First-principles data

## CuAgAu₂ [Cmmm, no. 65]
HSE06 results
computed band gap: 0.00 eV

## LiGeP [R3m, no. 160]
HSE06 results
computed band gap: 0.81 eV

## ZnCd₅SeS₃Te₂ [Cm, no. 8]
mTASK results
computed band gap: 2.01 eV

## Zn₄PbTe₅ [Imm2, no. 44], on the lattice of HgZn4Te5
mBJ results
computed band gap: 1.58 eV

## hexagonal diamond silicon, +0.5% uniaxial strain along [0001]
HSE06 results
computed band gap: 1.02 eV
measured: unstrained Si (4-layer polytype, P63/mmc): band gap 1.2 eV (optical transmission)

## SnRh₃ [Pm3̄m, no. 221], on the lattice of Ni3Sn
HSE06 results
computed band gap: 0.00 eV

## SnInTi₄C₂ [P6̄m2, no. 187], on the lattice of Ti4InAlC2
r2SCAN results
computed band gap: 0.00 eV

## Cs₂H₂S [I4/mmm, no. 139], on the lattice of Rb2H2S
DSH results
computed band gap: 4.53 eV

## AuNb₇ [P4/mmm, no. 123]
rev-vdW-DF2 results
computed band gap: 0.00 eV

## Ca₂Li₂Br₃Cl₃ [P1, no. 1]
HSE06 results
computed band gap: 6.01 eV

## Zn₄MgS₄Se [R3m, no. 160], on the lattice of CdZn4S4Se
HISS results
computed band gap: 3.30 eV

## Zn₅S₂SeTe₂ [Cm, no. 8], -2% biaxial strain in the (001) plane
HSE06 results
computed band gap: 1.92 eV

## MoFr₂OBr₅ [I4mm, no. 107]
HSE06 results
computed band gap: 2.51 eV

## GaSc₃O [Pmmm, no. 47]
HISS results
computed band gap: 0.00 eV

## cristobalite-type PNO [I2₁2₁2₁, no. 24], -0.8% uniaxial strain along [100]
HSE06 results
computed band gap: 6.72 eV

## YCuAl [C2/m], on the lattice of YCuZn
HSEsol results
computed band gap: 0.00 eV

## Ni₂IrSr₂ [Immm, no. 71]
PBEsol+DMFT results
computed band gap: 0.00 eV

## LuTlS2 [R-3m], on the lattice of LuTlSe2
optB88-vdW results
computed band gap: 1.15 eV

## AlGa₃In₃As₇ [R3m, no. 160], on the lattice of In3Ga3AlP7
LDA results
computed band gap: 0.29 eV

## SrMgAg5 [I-4m2], +1.5% uniaxial strain along [001]
r2SCAN results
computed band gap: 0.00 eV

## CuScOS [P4/nmm, no. 129], at 5 GPa
HSE06 results
computed band gap: 2.86 eV

## IrPdO4 [Cmmm], +0.75% biaxial strain in the (001) plane
M06-SX results
computed band gap: 0.00 eV

## Al₂Se₅ [I4/m, no. 87], +1% uniaxial strain along [100]
evGW0@r²SCAN results
computed band gap: 2.71 eV

## SnH₃Cl [Cmc2₁, no. 36], at 4 GPa
LMBJ results
computed band gap: 5.72 eV